Computed values

PET-MAD-S 1.6 (machine-learned potential) predicts that rhombohedral BeHgS2 (space group R3m, No. 160) has a lowest optical-branch frequency at the BZ center (negative for an imaginary mode) of 57.61 cm-1, an average lattice thermal conductivity at 300 K of 3.888 W/mK, a basal-plane (⊥ c) lattice thermal conductivity at T = 300 K of 4.060 W/mK, a c-axis component of the lattice thermal conductivity tensor at 300 K of 3.545 W/mK and a Tr(κ_L)/3 at 300 K with zero isotopic mass variance of 3.911 W/mK. MACE-MPA-0 (machine-learned potential) gives tetragonal AgCuIn2Se4 (space group I-4, No. 82) a mean atomic volume of 27.2 Å3/atom. LDA predicts that tetragonal Ga3BP4 (space group P-4m2, No. 115) (+1.5% biaxial strain in the (001) plane) has a lowest optical-branch frequency at the BZ center (negative for an imaginary mode) of 86.34 cm-1. RS-DDH gives hexagonal AgF2H (space group P6_3/mmc, No. 194) (+4.5% shear strain between [1-100] and [0001]) a calculated smallest direct gap of 6.161 eV. PBEsol gives monoclinic NaLa2TaS3O3 (space group Pc, No. 7) a mean electronic dielectric constant ε_∞ of 6.037 and a long-wavelength index of refraction (isotropic average) of 2.457. PBEsol predicts that trigonal Hf2TiS2Se4 (space group P3m1, No. 156) has a calculated E_gap of 0.00 eV. r2SCAN gives monoclinic MgCd2SeTe2 (space group Cm, No. 8) a minimum first-shell distance around Mg of 2.562 Å and a longest Mg bond length in the first coordination shell of 2.799 Å. LDA predicts that rhombohedral MgHfN2 (space group R-3m, No. 166) has a mean atomic volume of 10.9 Å3/atom. PBEsol predicts that hexagonal RbIn2TlSe4 (space group P-6m2, No. 187) has a lowest optical-branch frequency at the BZ center (negative for an imaginary mode) of 33.99 cm-1. MACE-MPA-0+D3(BJ) (machine-learned potential) gives MgGa4O7 (space group C2/c) a lowest optical-branch frequency at the BZ center (negative for an imaginary mode) of 69.80 cm-1. HSE06 gives tetragonal Y2ScInN4 (space group P4/mmm, No. 123) (+1.5% biaxial strain in the (001) plane) a calculated E_gap of 0.58 eV. r2SCAN predicts that WC-type molybdenum monophosphide has a unit cell dimension a of 3.238 Å, a unit-cell parameter c of 3.180 Å, a mass per unit volume of 7.300 g/cm^3 and a ⟨d_NN⟩ of 2.454 Å. Measurements on MoP (P-6m2) find a = 3.23, c = 3.207 Å (WC type, hexagonal) and a density of 7.34 g/cm³. PBEsol+D3 predicts that monoclinic NO2 (space group P21/c) (remark: without LO-TO splitting) has a maximum zone-center phonon frequency (no LO-TO splitting) of 1766 cm-1. Experiment gives NO2 (Im-3) a highest zone-centre phonon of 1724 cm⁻¹ (Raman). r2SCAN+D3(BJ) predicts that monoclinic TaPtSe3Te (space group Cm, No. 8) (-3.6% biaxial strain in the (100) plane) has a lowest optical-branch frequency at the BZ center (negative for an imaginary mode) of 73.63 cm-1. PBEsol predicts that rhombohedral In2Al2As3Sb (space group R3m, No. 160) has an arithmetic mean of the Voigt and Reuss shear moduli of 27.04 GPa, a polycrystalline Young's modulus (Hill) of 70.09 GPa, an elastic tensor component C11 of 96.19 GPa, an elastic tensor component C12 of 39.74 GPa, an elastic tensor component C13 of 32.83 GPa and an elastic tensor component C33 of 112.0 GPa. HSE06 gives NiV (space group Pm-3m) a mean atomic volume of 12.6 Å3/atom.